| Formula | Symmetry | Theory | Remark | Result | measured |
|---|---|---|---|---|---|
| monoclinic Ba₂CoSi₂O₇ | - | r2SCAN+U | - | largest local moment 2.52 Bohr magnetons; saturation magnetisation μ_0M_s 0.00 T; energy of the lowest non-ferromagnetic order relative to the ferromagnetic state -3 meV per magnetic atom | - |
| CoRu3 | P-6m2 | DFT-r2SCAN | - | largest local moment 1.82 Bohr magnetons; saturation magnetisation μ_0M_s 0.37 T; abs(P(EF)) 15 %; energy of the lowest non-ferromagnetic order relative to the ferromagnetic state 22 meV per magnetic atom | - |
| NiGeO₂ | #12 | r2SCAN+U | - | largest local moment 1.67 Bohr magnetons; saturation magnetisation μ_0M_s 0.00 T; energy of the lowest non-ferromagnetic order relative to the ferromagnetic state -11 meV per magnetic atom | - |
| ZnNi₄O₆ | #63 | DFT-r2SCAN | - | largest local moment 1.59 Bohr magnetons; saturation magnetisation μ_0M_s 0.00 T; abs(P(EF)) 0.00 %; energy of the lowest non-ferromagnetic order relative to the ferromagnetic state -55 meV per magnetic atom | - |
| MnAu2 | I4/mmm | DFT-r2SCAN | the magnetic order is undecided | largest local moment 4.15 Bohr magnetons; saturation magnetisation μ_0M_s 0.98 T; abs(P(EF)) 14 %; energy of the lowest non-ferromagnetic order relative to the ferromagnetic state 2.1 meV per magnetic atom | ordered moment 3.6 μB (powder, for Mn, 0 K, neutron diffraction), saturation moment per atom 1.16 μB (tetragonal, in a saturating field, field-induced ferromagnetic state, extrapolated to infinite field and 0 K, magnetization) |
| MnNbOF₅·4H₂O | #4 | r2SCAN+U+rVV10 | - | largest local moment 4.22 Bohr magnetons; saturation magnetisation μ_0M_s 0.00 T; energy of the lowest non-ferromagnetic order relative to the ferromagnetic state -1 meV per magnetic atom | - |
| ScFe₆Ga₆ | #71 | DFT-r2SCAN | - | largest local moment 2.43 Bohr magnetons; saturation magnetisation μ_0M_s 0.84 T; abs(P(EF)) 53 %; energy of the lowest non-ferromagnetic order relative to the ferromagnetic state 7 meV per magnetic atom | - |
| Fe10GaB3 | Fm-3m | DFT-r2SCAN | - | largest local moment 2.57 Bohr magnetons; saturation magnetisation μ_0M_s 1.82 T; abs(P(EF)) 26 %; energy of the lowest non-ferromagnetic order relative to the ferromagnetic state 162 meV per magnetic atom | - |
| CaCoN | #131 | DFT-r2SCAN | - | largest local moment 1.42 Bohr magnetons; saturation magnetisation μ_0M_s 0.00 T; energy of the lowest non-ferromagnetic order relative to the ferromagnetic state -236 meV per magnetic atom | - |
| Hf₄TiN₄ | #87 | DFT-r2SCAN | the magnetic order is undecided | largest local moment 0.17 Bohr magnetons; saturation magnetisation μ_0M_s 0.04 T; abs(P(EF)) 21 %; energy of the lowest non-ferromagnetic order relative to the ferromagnetic state 0.0 meV per magnetic atom | - |
| CuFeO₃ | #19 | r2SCAN+U+rVV10 | - | largest local moment 3.79 Bohr magnetons; saturation magnetisation μ_0M_s 0.00 T; energy of the lowest non-ferromagnetic order relative to the ferromagnetic state -129 meV per magnetic atom | - |
| Zr₆Rh₇Al₁₆ | #225 | DFT-r2SCAN | the magnetic order is undecided | largest local moment 0.17 Bohr magnetons; saturation magnetisation μ_0M_s 0.06 T; abs(P(EF)) 9 % | - |
| Mn₂Fe₇ | #164 | DFT-r2SCAN | - | largest local moment 3.51 Bohr magnetons; saturation magnetisation μ_0M_s 2.71 T; abs(P(EF)) 64 %; energy of the lowest non-ferromagnetic order relative to the ferromagnetic state 54 meV per magnetic atom | - |
| Mn₃Co₂RuAs₃ | #38 | DFT-r2SCAN | - | largest local moment 3.75 Bohr magnetons; saturation magnetisation μ_0M_s 1.19 T; abs(P(EF)) 13 %; energy of the lowest non-ferromagnetic order relative to the ferromagnetic state 8 meV per magnetic atom | - |
| Fe₄Co | #139 | DFT-r2SCAN | - | largest local moment 2.90 Bohr magnetons; saturation magnetisation μ_0M_s 2.51 T; abs(P(EF)) 39 %; energy of the lowest non-ferromagnetic order relative to the ferromagnetic state 151 meV per magnetic atom | - |
| K₂CoPt₂S₄ | #12 | DFT-HSE06 | - | largest local moment 1.06 Bohr magnetons; saturation magnetisation μ_0M_s 0.00 T; energy of the lowest non-ferromagnetic order relative to the ferromagnetic state -7 meV per magnetic atom | - |